{"compound": "orthorhombic TiTaSi", "space_group": "Ima2, No. 46", "method": "MACE-MPA-0 (machine-learned potential)", "energy of formation [eV per atom]": -0.62}
{"compound": "rhombohedral molybdenum trifluoride", "space_group": "R-3c, No. 167", "method": "CHGNet 0.3.0 (machine-learned potential)", "volume [Å³ per atom]": 16.4, "expt.": "volume = 14.10 Å³/atom (diffraction)"}
{"compound": "Co5Pt2Cu", "space_group": "P3m1", "method": "PBEsol", "volume [Å³ per atom]": 12.0}
{"compound": "Co3NiSi8", "space_group": "C2/m", "system": "-1.5% biaxial strain in the (100) plane", "method": "r2SCAN", "density of states within about 0.4 eV of the Fermi level [states/eV per atom]": 0.244, "energy relative to the unstrained cell [meV/atom]": 6.965, "mean in-plane stress, positive in tension [GPa]": -5.763}
{"compound": "rhombohedral PbSc2TiO6", "space_group": "R32, No. 155", "system": "under 6 GPa pressure", "method": "LDA", "mean electron mass [electron masses]": 1.81}
{"compound": "trigonal InAl2Sb3", "space_group": "P3m1, No. 156", "method": "r2SCAN", "elastic constant C13 [GPa]": 27.39, "elastic constant C33 [GPa]": 101.4, "elastic constant C44 [GPa]": 25.30, "Poisson's ratio (Hill average)": 0.267, "Vickers hardness (empirical estimate) [GPa]": 4.317, "longitudinal speed of sound in a polycrystal [km/s]": 4.364}
{"compound": "antimony tritelluride", "system": "2D sheet, ε_biax = -0.5% in plane", "method": "HSE06@PBE", "theoretical band gap [eV]": 1.01}
{"compound": "hexagonal K6ZnS4", "space_group": "P63mc, No. 186", "system": "uniaxial [11-20] strain of -0.75%", "method": "r2SCAN", "remark": "doubtful", "hole mass (harmonic mean over directions) [m_e]": 1.645}
{"compound": "MnFeCo6", "space_group": "P4/mmm", "system": "+0.8% biaxial strain in the (110) plane", "method": "PBEsol", "remark": "doubtful", "theoretical band gap [eV]": 0.00}
{"compound": "rhombohedral Y3Sc3AlN7", "space_group": "R3m, No. 160", "method": "SCAN", "remark": "doubtful: it includes the strain energy of another functional's geometry", "energy of formation [eV per atom]": -1.93}
{"compound": "Zr5CN4", "space_group": "R-3m", "system": "at 4 GPa", "method": "PBEsol", "lattice constant a [Å]": 3.226, "lattice constant c [Å]": 39.39, "density [g/cm³]": 7.356, "mean distance to the nearest neighbour [Å]": 2.271, "shortest distance from N to its first shell of neighbours [Å]": 2.264, "longest distance from N to its first shell of neighbours [Å]": 2.307}
{"compound": "fluorite-type PtSn2", "method": "PBEsol", "remark": "without LO-TO splitting", "top optical phonon [cm⁻¹]": 144}
{"compound": "Pd3Sn2Sb2", "space_group": "Cm", "method": "AM05", "remark": "doubtful: it includes the strain energy of another functional's geometry", "energy of formation [eV per atom]": -0.46}
{"compound": "perovskite-type ErRh3C", "method": "PBEsol", "density of states within about 0.2 eV of the Fermi level [states/eV per atom]": 1.096, "spin polarisation near the Fermi level [%]": -65.12, "largest spin moment on one atom [μB]": 2.701}
{"compound": "trigonal Ge4S7Se", "space_group": "P3m1, No. 156", "system": "(0001) biaxial strain, ε = +1%", "method": "MACE-MPA-0+D3(BJ) (machine-learned potential)", "energy relative to the unstrained cell [meV/atom]": 2.322, "mean in-plane stress, positive in tension [GPa]": 1.819}
{"compound": "orthorhombic TiNbGe4", "space_group": "F222, No. 22", "method": "PBEsol", "density of states within about 0.2 eV of the Fermi level [states/eV per atom]": 0.331}
{"compound": "AsAlO3", "space_group": "R3m", "system": "at 1.5 GPa", "method": "GW (G0W0 from PBE)", "theoretical smallest direct gap [eV]": 6.344}
{"compound": "cubic Sn3SiC4", "space_group": "P-43m, No. 215", "system": "(001) biaxial strain, ε = -1.6%", "method": "LDA", "volume [Å³ per atom]": 13.8}
{"compound": "tetragonal lithium iron arsenate", "space_group": "I-4, No. 82", "method": "PBE", "density [g/cm³]": 3.490, "mean distance to the nearest neighbour [Å]": 1.815, "lattice constant a [Å]": 4.924, "lattice constant c [Å]": 7.917, "mean distance from the Fe site to its 4 nearest neighbours [Å]": 2.007}
{"compound": "monoclinic Ga4Al4N7As", "space_group": "Pm, No. 6", "system": "uniaxial [100] strain of -1.6%", "method": "PET-OMat-S (machine-learned potential)", "volume [Å³ per atom]": 12.3}
{"compound": "tetragonal Bi2RuVO6", "space_group": "P4/mmm, No. 123", "system": "under 4 GPa pressure", "method": "PBEsol+U+D3(BJ)", "remark": "doubtful", "density of states within about 0.2 eV of the Fermi level [states/eV per atom]": 0.418, "spin polarisation near the Fermi level [%]": 64.99, "largest spin moment on one atom [μB]": 1.241}
{"compound": "c-zirconium oxide", "method": "GW (G0W0 from PBE)", "theoretical band gap [eV]": 4.66, "expt.": "band gap = 5.8 eV (cubic fluorite, indirect)"}
{"compound": "VReS4", "system": "sheet, +1.5% uniaxial strain along a shortest lattice vector", "method": "PBE", "theoretical band gap [eV]": 1.03}
{"compound": "monoclinic HfZrIrP", "space_group": "Pm, No. 6", "system": "using the HfZrCoP cell parameters", "method": "PBE", "mean distance to the nearest neighbour [Å]": 2.528, "mean distance from the Ir site to its 2 nearest neighbours [Å]": 2.431}
{"compound": "hexagonal lithium iodide", "method": "LDA", "theoretical smallest direct gap [eV]": 4.062, "expt.": "LiI (P63mc): optical gap = 6.12 eV (film, exciton spectrum)"}
{"compound": "VAsBr", "system": "2D sheet, using the TaAsBr cell parameters", "method": "PBEsol", "net moment [μB per atom]": 0.16}
{"compound": "alpha-quartz silicon dioxide", "system": "(0001) biaxial strain, ε = +2%", "method": "HSE06@PBE", "theoretical band gap [eV]": 7.56, "expt.": "unstrained SiO2 (quartz, P3121): band gap = 9.0 eV (approximate)"}
{"compound": "NbC2", "space_group": "P6/mmm", "method": "PBEsol", "remark": "without LO-TO splitting", "top optical phonon [cm⁻¹]": 467}
{"compound": "rhombohedral Li2GeMoSe6", "space_group": "R-3, No. 148", "method": "LAK", "remark": "doubtful: it includes the strain energy of another functional's geometry", "energy of formation [eV per atom]": -0.33}
{"compound": "marcasite iron disulphide", "system": "(001) biaxial strain, ε = +1%", "method": "r2SCAN", "remark": "without LO-TO splitting", "top optical phonon [cm⁻¹]": 443, "expt.": "unstrained FeS2 (Pnnm): highest zone-centre phonon = 455 cm⁻¹ (Raman scattering)"}
{"compound": "chloromagnesite (magnesium dichloride)", "method": "HSE06@PBE", "theoretical band gap [eV]": 6.96, "expt.": "band gap = 9.2 eV"}
{"compound": "ThCr2Si2-type LaNi2As2", "method": "PET-OMat-S (machine-learned potential)", "energy of formation [eV per atom]": -0.83}